## NiCoB2 (Amm2, orthorhombic)
SevenNet-l3i5 (machine-learned potential) results
remark: without LO-TO splitting
ω_max(Γ): 691 cm^-1

## Zn2Mg2S3Se(11-20) slab (P3m1, trigonal), 3.9 Å film
WC results
IP: 6.13 eV

## Ti2TaNbO8 (C2/m, monoclinic)
LAK results
maximum atom-resolved spin moment: 0.733 μ_B

## orthorhombic disilver sulfate(010) slab, 11.3 Å film
HSE06@PBE results
IP: 7.55 eV

## MnPtSb (F-43m), (110) surface, 6.5 Å film
PET-OMat-S (machine-learned potential) results
specific surface energy: 0.99 J m-2

## Mg2AsI (R3m), (11-20) surface, 11.0 Å film
PBE results
IP: 4.93 eV

## thorium tritelluride (P2_1/m, monoclinic), 2D sheet, 1 layer
rVV10 results
calculated bandgap energy: 0.65 eV

## WSTe (P3m1, trigonal), neutral tellurium self-interstitial, 36-atom cell
PBE results
average DOS within approximately ±0.4 eV of the Fermi level: 0.088 states/eV per atom

## Au5Sb (R32), neutral Au vacancy (next to 10 Au and 2 Sb), 24-atom cell
PBEsol results
mean outward relaxation of the nearest neighbours around the defect: -0.055 Å
largest displacement of a host atom: 0.194 Å

## ilmenite-type LiTaO3 (R-3)
PBEsol results
calculated bandgap energy: 4.42 eV
expt.: LiTaO3 (R3c): band gap 4.5 eV (UV absorption edge)

## wurtzite ZnSe (P63mc), (10-10) surface, 10.5 Å film
r2SCAN results
specific surface energy: 0.38 J m-2
expt.: ZnSe (F-43m): surface energy 0.6 J/m² ((110) face, fracture energy, fracture experiments)

## tungsten monophosphide(10-10) slab (P6_3mc, hexagonal), 7.8 Å film
WC results
remark: doubtful: it includes the strain energy of another functional's geometry
specific surface energy: 0.16 J m-2

## NbTa(010) slab (Cmmm, orthorhombic), 13.9 Å film
PBE results
E_vac − EF: 4.80 eV

## AuCu3Sn4 (P-3m1), (10-10) surface, 7.4 Å film
PBE results
nearest-neighbor distance averaged over all atoms: 2.616 Å
slab thickness between the outermost nuclei: 5.838 Å
minimum distance between any two atoms: 2.519 Å

## Mg3Al (P63/mmc)
MEAM (force field) results
volume per atom: 21.5 Å³/atom

## Sn4As3 (R-3m, rhombohedral)
MACE-MPA-0 (machine-learned potential) results
enthalpy of formation: -0.08 eV/atom

## SnTiCaSrO6 (Pmmm, orthorhombic)
r2SCAN results
density: 5.187 g/cm^3
nearest-neighbor distance averaged over all atoms: 2.124 Å
a: 3.977 Å
b: 5.598 Å
lattice parameter c: 5.611 Å
average nearest-neighbor distance around Sr (CN = 12): 2.814 Å

## MgB2TiO6 (R-3, rhombohedral)
PBEsol results
a: 4.658 Å
lattice parameter c: 14.55 Å

## calcium boride(110) slab (Pm-3m, cubic), 14.7 Å film
PBEsol results
E_vac − EF: 5.09 eV
expt.: CaB6 (Pm-3m): work function 2.86 eV (Richardson constant 2.6 A/cm2K2)

## pseudocubic cadmium indium selenide, sulfur-for-selenium substitution, 1 in 16
r2SCAN results
a: 5.819 Å
lattice parameter c: 6.020 Å
avg. dopant–NN distance (3 neighbors): 2.519 Å
relative change in volume per atom: -0.732 %

## tantalum digermanide(0001) slab (P6_222, hexagonal), 4.5 Å film
PET-OMAD-S (machine-learned potential) results
specific surface energy: 1.71 J m-2

## nickeline (nickel monoarsenide) (P6_3/mmc, hexagonal)
LDA results
average DOS within approximately ±0.4 eV of the Fermi level: 0.574 states/eV per atom

## MoWS4 (Pm, monoclinic), 2D sheet, 1 layer
optB88-vdW results
IP: 6.04 eV

## zinc metasilicate (R32, rhombohedral)
PBEsol results
a: 4.916 Å
lattice parameter c: 12.78 Å